Computed values

Crystal; Symmetry; Theory; Volume [Å^3/atom]; experiment
LiBiI4; P2/m; r2SCAN+rVV10; 37; -
KMg2MoF8; C2/m; r2SCAN+U; 14; -
NiSnSb; Pmn21; DFT-r2SCAN; 21; -
ZrIr3; P63/mmc; DFT-r2SCAN; 16; ZrIr3 (Pm-3m): volume 15.29 Å³/atom (diffraction)
Sr2CaWO6; Pmmn; DFT-r2SCAN; 14; Sr2CaWO6 (P21/c): volume 13.84 Å³/atom (293 K, diffraction)
BaAgSb; P63/mmc; r2SCAN+rVV10; 31; volume 30.99 Å³/atom (diffraction)
Ho5Si3C; P63/mcm; DFT-r2SCAN; 22; -
BiGaO3; R-3; r2SCAN+rVV10; 15; -
MnRh4In3; P4/mmm; DFT-r2SCAN; 16; -
SrAg6Al4; P-6m2; DFT-r2SCAN; 19; -
Sc6AlP2Se3; C2/m; DFT-r2SCAN; 20; -
FeRhSi; P4/nmm; DFT-r2SCAN; 13; -
CaRu2Zn3; P6/mmm; DFT-r2SCAN; 17; -
Rb2BaSnTe4; I-42m; r2SCAN+rVV10; 39; -
Mg7In2Al2; C2/m; DFT-r2SCAN; 22; -
arsenic monoselenide (AsSe); P212121; r2SCAN+rVV10; 28; AsSe (P21/c): volume 26.65 Å³/atom (diffraction)
copper(I) iodide (CuI); P3m1; r2SCAN+rVV10; 26; CuI (F-43m): volume 27.74 Å³/atom (diffraction)
La5AgGa4; P4/mmm; DFT-r2SCAN; 27; -
NiRhBi6; C2/m; r2SCAN+rVV10; 28; -
Ag5(SeO4)F2; Amm2; DFT-r2SCAN; 16; -
Zn(H2SO4)2(HSO4)2; P21/c; r2SCAN+rVV10; 10; -
Sr2CuF6; Pba2; r2SCAN+U; 15; Sr2CuF6 (Cmce): volume 14.88 Å³/atom (diffraction)
boron diselenide (BSe2); P21/c; r2SCAN+rVV10; 24; -
Sc2FeZn6; C2/m; DFT-r2SCAN; 16; -
V2CrNi6; C2/m; DFT-r2SCAN; 11; -
CuS; P63mc; DFT-r2SCAN; 17; CuS (P63/mmc): volume 16.97 Å³/atom (diffraction)
AgI3O8; Pnc2; DFT-r2SCAN; 16; volume 16.11 Å³/atom (293 K, diffraction)
C23H32N4; P1; r2SCAN+rVV10; 8; -
Pd3ScS4; Pm-3n; DFT-r2SCAN; 18; -
Rb2AmTe3O12; R-3m; DFT-r2SCAN; 16; -
Mg2MoPd9; P4/mmm; DFT-r2SCAN; 15; -
La2Pd2AsP; P-6m2; DFT-r2SCAN; 22; -